DFT results

At the DFT (LDA) level, NiAs-type TiS(10-10) surface (slab thickness = 13.8 Å) shows a nearest-neighbor distance averaged over all atoms of 2.386 angstrom, a vertical distance between the film's topmost and bottommost nuclei of 12.92 angstrom and a separation of the closest pair of atoms of 2.303 angstrom.
According to PET-OMat-S+D3(BJ) (machine-learned potential), a nanosheet of InTeI (space group P2_1/c) (layer count 2) has a cleavage energy Ecl of 0.3 J m-2.
According to DFT (PBEsol), Cl substituting for O (4-fold site) in Na4SeSO8 (space group F222) (1 in 16) has an energy of substitution of 1.6 eV.
At the RPBE+D3 level, a neutral tellurium vacancy defect (site 3 of 6) in Bi5SbTe6 (space group P3m1) (36-atom simulation cell, with respect to the elemental phases) (remark: doubtful: it includes the strain energy of another functional's geometry) shows an E_form of 1.8 eV.
At the RPBE level, Ag3O4 (space group P2_1/c) (remark: doubtful) shows a D(E) averaged from about 0.4 eV below to about 0.4 eV above EF of 0.415 states/eV per atom.
At the DFT (PBEsol) level, a neutral arsenic vacancy defect in ordered GaP0.5Sb0.25As0.25 (space group I-4) (40-atom simulation cell, with respect to the elemental phases) shows an E_form of 3.2 eV.
According to DFT (PBE), MnFe2Co(1 1 0) surface (space group P4mm) (slab thickness = 4.0 Å) has a work function φ of 4.4 eV.
At the HSE06@PBE level, the (11-20) surface of InGaN2 (space group P3m1) (6.7 Å film) shows a calculated band-gap energy of 1.8 eV. Experimentally, In0.5Ga0.5N (alloy, wurtzite, P63mc) has a band gap of 1.75 eV (film, 295 K, optical absorption).
At the PBE+D3(BJ) level, a (111)-oriented slab of Ag3In (approximately 10 Å thick, with Cd on the outermost Ag sites) shows a D(E) averaged from about 0.2 eV below to about 0.2 eV above EF of 0.266 states/eV per atom.
At the LAK level, Mn substituting for Fe in bcc Fe (space group Im-3m) (1 in 32) (remark: doubtful: it includes the strain energy of another functional's geometry) shows an energy of substitution of 1.1 eV.
At the DFT (PBEsol) level, CoNiSbI(11-20) surface (space group P3m1) (slab thickness = 3.9 Å) shows a work function φ of 4.3 eV.
According to DFT (LDA), an arsenic substitutional on sulfur (site 1 of 2) in Zn3S2Se (space group P2_1) (1 out of 8) (remark: doubtful) has a net spin magnetization integrated over the cell of 0.156 μB and a largest local magnetic moment (spin contribution) of 0.033 μB.
According to DFT (r2SCAN), the neutral hydrogen interstitial in TaNb2Al9 (space group Immm) (36-atom supercell) (remark: doubtful: the average over energy may be far from the value at the Fermi level itself, and can even change the other way) has a D(E) averaged from about 0.4 eV below to about 0.4 eV above EF of 0.152 states/eV per atom.
According to HSEsol, tetragonal PbTiO3 has a calculated largest Eg near the Fermi energy of 3.158 eV and a calculated gap between the highest occupied and lowest unoccupied levels of 3.158 eV.
At the DFT (PBEsol) level, Ag3SbO4 (space group P-43n) shows a D(E) averaged from about 0.4 eV below to about 0.4 eV above EF of 0.398 states/eV per atom.
At the DFT (PBEsol) level, PtS(1 0 1) surface (space group P4_2/mmc) (slab thickness = 12.1 Å) shows an E_vac − E_VBM of 5.4 eV.
According to DFT (PBEsol), ordered Cd0.5Zn0.5S(11-20) surface (space group R3m) (slab thickness = 7.9 Å) has an E_vac − E_VBM of 6.0 eV.
At the rev-vdW-DF2 level, a titanium substitutional on hafnium (15-fold site) in Hf3Co2Si3 (space group Cmcm) (16.7% Ti doping) shows a D(E) averaged from about 0.4 eV below to about 0.4 eV above EF of 0.748 states/eV per atom.
At the DFT (LDA) level, Ti3SiO8 (space group Immm) (remark: doubtful: it includes the strain energy of another functional's geometry) shows a formation energy from the elements of -3.3 eV/atom.
According to DFT (PBEsol), CdZn2S2Se(1 0 0) surface (space group Imm2) (slab thickness = 7.9 Å) has a calculated minimum vertical band gap of 1.865 eV.
At the DFT (r2SCAN) level, Te substituting for As in Ga2AlP2As (space group P3m1) (1 in 4) shows a calculated largest Eg near the Fermi energy of 1.580 eV and a calculated gap between the highest occupied and lowest unoccupied levels of 0.000 eV.
According to DFT (LDA), a neutral gallium vacancy defect (site 2 of 2) in Ga2AlN3 (space group P6_3mc) (36-atom supercell) has a net spin magnetization integrated over the cell of 3 μB and a largest local magnetic moment (spin contribution) of 0.270 μB.
According to DFT (PBE), a gallium substitutional on silicon (site 6 of 7) in Ge5Si7 (space group P3m1) (1 out of 21) has an energy of substitution of 0.2 eV.
At the DFT (PBE) level, the (110) surface of cubic CsO4Cl (space group F-43m) (5.7 Å film) (remark: doubtful: the cells may differ in a second way, such as a distortion that only some of them made, so their differences needn't come from the stated change) shows a nearest-neighbor distance averaged over all atoms of 1.748 angstrom and a vertical distance between the film's topmost and bottommost nuclei of 4.832 angstrom.